formula & space group & functional & result & lab value \\
\hline
ordered W$_{0.5}$Mo$_{0.5}$SSe & P3m1 & PBE+D3(BJ) & calculated band-gap energy 0.63 eV & W0.5Mo0.5SSe (alloy, P63/mmc): optical gap = 1.74 eV (nanostructure, UV-Vis absorbance) \\
WZr2SnS8 & C2/m & PBEsol & density of states within about 0.4 eV of the Fermi energy 0.325 states/eV per atom & - \\